{"compound": "Sn2Hf5S12", "space_group": "No. 12", "system": "no spin", "method": "DFT (PBE)", "atomic volume [Å3/atom]": 30.9}
{"compound": "double perovskite lanthanum nickel manganite", "space_group": "No. 14", "method": "hybrid DFT (HSE06)", "atomic volume [Å3/atom]": 11.6}
{"compound": "Ca2Li7N", "space_group": "No. 10", "method": "r2SCAN+rVV10", "atomic volume [Å3/atom]": 22.1}
{"compound": "Ge2AsTe2", "space_group": "R-3m", "method": "r2SCAN+rVV10", "atomic volume [Å3/atom]": 26.3}
{"compound": "Os2BaKO6", "space_group": "No. 225", "method": "DFT (r2SCAN)", "atomic volume [Å3/atom]": 12.4}
{"compound": "Cs2HBr", "space_group": "No. 166", "method": "DFT (r2SCAN)", "atomic volume [Å3/atom]": 40.7}
{"compound": "Au4RbGe4", "space_group": "No. 87", "method": "DFT (r2SCAN)", "atomic volume [Å3/atom]": 23.1}
{"compound": "VNiF6", "space_group": "No. 2", "method": "r2SCAN+U", "atomic volume [Å3/atom]": 12.1}
{"compound": "K2LuTe2Cl", "space_group": "P63/mmc", "method": "r2SCAN+rVV10", "atomic volume [Å3/atom]": 32.9}
{"compound": "Ca2Fe3O8", "space_group": "P-1", "method": "DFT (r2SCAN)", "atomic volume [Å3/atom]": 11.9}
{"compound": "AlRh4Mn2Si", "space_group": "No. 166", "method": "DFT (r2SCAN)", "atomic volume [Å3/atom]": 13.3}
{"compound": "Bi2Ge2Se5", "space_group": "P-3m1", "method": "r2SCAN+rVV10", "atomic volume [Å3/atom]": 25.9}
{"compound": "YFeWO6", "space_group": "Pna21", "method": "r2SCAN+U", "atomic volume [Å3/atom]": 11.6}
{"compound": "RbLi3BeO3", "space_group": "Cmcm", "method": "DFT (r2SCAN)", "atomic volume [Å3/atom]": 10.4}
{"compound": "CBr3F", "space_group": "Pnma", "method": "r2SCAN+D4", "atomic volume [Å3/atom]": 26.3}
{"compound": "HfBeN2", "space_group": "No. 122", "method": "r2SCAN+rVV10", "atomic volume [Å3/atom]": 9.9}
{"compound": "SnZrS4", "space_group": "No. 164", "method": "r2SCAN+rVV10", "atomic volume [Å3/atom]": 22.9}
{"compound": "Tl2HfF6", "space_group": "Fm-3m", "method": "DFT (r2SCAN)", "atomic volume [Å3/atom]": 18.6}
{"compound": "SnAgK3S4", "space_group": "No. 13", "method": "DFT (r2SCAN)", "atomic volume [Å3/atom]": 30.7}
{"compound": "UO3 (uranium trioxide)", "space_group": "No. 65", "method": "DFT (r2SCAN)", "atomic volume [Å3/atom]": 19.5, "experiment": "UO3 (Pm-3m): volume 17.82 Å³/atom (diffraction)"}
{"compound": "Ba5O9H2", "space_group": "No. 1", "method": "DFT (r2SCAN)", "atomic volume [Å3/atom]": 16.0}
{"compound": "Zr5GaO8", "space_group": "No. 115", "method": "DFT (PBE)", "atomic volume [Å3/atom]": 12.7}
{"compound": "Cs2CdI4 (cesium tetraiodocadmate)", "space_group": "No. 11", "method": "DFT (PBE)", "atomic volume [Å3/atom]": 54.2, "experiment": "volume 48.66 Å³/atom (295 K, diffraction)"}
{"compound": "Fe4Na3O8", "space_group": "No. 12", "method": "r2SCAN+U", "atomic volume [Å3/atom]": 11.2}
{"compound": "SnGdLi", "space_group": "No. 189", "method": "DFT (r2SCAN)", "atomic volume [Å3/atom]": 24.4}
{"compound": "Fe3LaP", "space_group": "No. 129", "method": "DFT (PBE)", "atomic volume [Å3/atom]": 16.8}
{"compound": "Pd2Se3Cl", "space_group": "No. 2", "method": "r2SCAN+rVV10", "atomic volume [Å3/atom]": 21.9}
{"compound": "H2N2O6Cl2", "space_group": "No. 14", "method": "r2SCAN+D4", "atomic volume [Å3/atom]": 14.8}
{"compound": "CuNaS", "space_group": "No. 129", "method": "DFT (r2SCAN)", "atomic volume [Å3/atom]": 16.6}
{"compound": "TiCoY2O6", "space_group": "No. 14", "method": "r2SCAN+U", "atomic volume [Å3/atom]": 11.4}
{"compound": "AgLiTe2F10", "space_group": "No. 2", "method": "r2SCAN+D4", "atomic volume [Å3/atom]": 14.1}
{"compound": "Rb2Co2O5", "space_group": "R32", "method": "r2SCAN+U", "atomic volume [Å3/atom]": 20.2}